When RbScGeBr3Cl3 in P1 is calculated with r²SCAN+D3(BJ), the volume is 32.7 Å³ per atom.
When CsCl-type AlMo is calculated with PET-OMat-S (machine-learned potential) (remark: without LO-TO splitting), the highest zone-center phonon is 314 cm⁻¹.
When Ag5Ti in P-62m, #189 is calculated with PET-OMAD-S (machine-learned potential), the shear modulus (Hill average) is 43.95 GPa, the Young's modulus (Hill average) is 117.7 GPa, the elastic constant C11 is 191.5 GPa, the elastic constant C12 is 102.2 GPa, the elastic constant C13 is 76.10 GPa and the elastic constant C33 is 207.2 GPa.
We ran r²SCAN-L on Pt2Mo-type Ni2Mo in Immm, #71 and found that its volume is 12.2 Å³ per atom.
When NiFeSi8 in Cmmm, #65 is calculated with SevenNet-0 (machine-learned potential), the formation energy is -0.20 eV per atom.
We ran DFT-PBEsol on AgNiLa2 in R3m, #160 and found that its bulk modulus is 53 GPa.
When MnCoP4 in P2/m (on the lattice of MnRuP4) is calculated with PBEsol+SOC, the density of states within about 0.2 eV of the Fermi level is 0.374 states/eV per atom, the largest spin moment on one atom is 0.605 μB and the largest orbital moment on one atom, in size is 0.007 μB.
We ran DFT-r2SCAN on GaIn2Zr in P4/mmm, #123 and found that its phonon-limited resistivity at 300 K is 21.4 μΩ cm.
We ran DFT-r2SCAN on scheelite-type VYO4 and found that its density is 4.770 g/cm³, its mean distance to the nearest neighbour is 1.832 Å, its lattice constant a is 5.034 Å, its lattice constant c is 11.20 Å and its shortest distance from V to another atom is 1.727 Å. When it is measured, a = 5.032, c = 11.233 Å (powder, synchrotron X-ray diffraction). When VYO4 (I41/amd) is measured, the density is 4.22 g/cm³ (298 K).
When CdGa4P4Se in R3m (+1.8% shear strain between [1-100] and [11-20]) is calculated with DFT-PBEsol, the energy relative to the unstrained cell is 1.006 meV/atom and the shear stress is 0.836 GPa.
We ran DFT (LDA) on CrB-type ScSi and found that its volume is 17.2 Å³ per atom.
When Nb4N4SO3 in P1 is calculated with DFT-r2SCAN, the mean distance from S to its 3 nearest neighbours is 2.387 Å.
When NaBO2 in Cc is calculated with mBJ, the calculated smallest direct gap is 8.267 eV.
When SiGe in P-6m2, #187 (at 6 GPa) is calculated with DFT-HSE06, the calculated smallest direct gap is 1.371 eV.
We ran DFT-r2SCAN on Zr2SiGeO8 in I-4m2 (-1% biaxial strain in the (110) plane) (remark: without LO-TO splitting) and found that its highest zone-center phonon is 989 cm⁻¹.
We ran DFT (LDA) on GaNiP in F-43m, #216 and found that its lowest optical phonon at the zone centre (negative if imaginary) is 221.4 cm⁻¹.
When AuIr2Ta in Immm, #71 is calculated with optB88-vdW, the density of states within about 0.4 eV of the Fermi level is 0.632 states/eV per atom.
When ZnPbCd2STe3 in Amm2, #38 is calculated with DFT-r2SCAN, the lowest optical phonon at the zone centre (negative if imaginary) is -30.40 cm⁻¹.
We ran MS-B86bl on CuNiCaSi2 in I-4m2, #119 and found that its formation energy is -0.43 eV per atom.
We ran DFT-PBEsol on AgAuCa in Imma, #74 (constrained to the CaRhAg lattice) and found that its electron-phonon coupling constant λ is 0.312 and its electrons' mean free path at 300 K is 9.449 nm.
We ran DFT-PBEsol on CaPt5 in P6/mmm and found that its volume is 17.8 Å³ per atom.
When NaF3 in R-3m, #166 is calculated with DFT-r2SCAN, the electron effective mass is 2.92 electron masses.
We ran DFT-PBEsol on V3WC4 in Pmm2, #25 and found that its elastic Debye temperature is 704.4 K.
When ScPt2Ag in P4/mmm is calculated with DFT-HSE06 (remark: without LO-TO splitting), the highest zone-center phonon is 252 cm⁻¹.
We ran rev-vdW-DF2 on CdI2-type HfSe2 (+0.5% [0001] uniaxial strain) and found that its calculated smallest direct gap is 1.390 eV. In the lab, unstrained HfSe2 (1T, P-3m1) shows a smallest direct gap of 2.02 eV (reflectivity).
We ran HSE12s on Zn2InMo in P4/mmm, #123 and found that its density of states within about 0.2 eV of the Fermi level is 0.499 states/eV per atom.
We ran DD-RSH-CAM+SOC on Zn2CdRbKSe4 in Cm, #8 and found that its calculated smallest direct gap is 2.849 eV.
When Mg3LiKO4 in Cm, #8 is calculated with HISS, the volume is 12.2 Å³ per atom.
When BaB2GeO6 in R-3, #148 is calculated with HLE16, the mean electronic relative permittivity is 2.829, the long-wavelength refractive index (mean over directions) is 1.682 and the birefringence (extraordinary less ordinary index) is -0.118.
We ran MACE-MPA-0 (machine-learned potential) on MgO in R3m, #160 (constrained to the ZnO lattice) and found that its lowest optical phonon at the zone centre (negative if imaginary) is 98.59 cm⁻¹.
We ran DFT-PBEsol on LuSrBaAsO6 in F-43m, #216 and found that its calculated band gap is 3.38 eV.
When Mg3Sc4Rh in P4/mmm is calculated with DFT-HSE06, the calculated band gap is 0.00 eV.